Calculated properties

- nitrogen(IV) oxide (NO2) (space group P-1), under 8 GPa pressure: rVV10 mean atomic volume 10.0 Å3/atom; vs experiment: NO2 (P21/c) at ambient pressure: volume 13.54 Å³/atom (228 K, diffraction)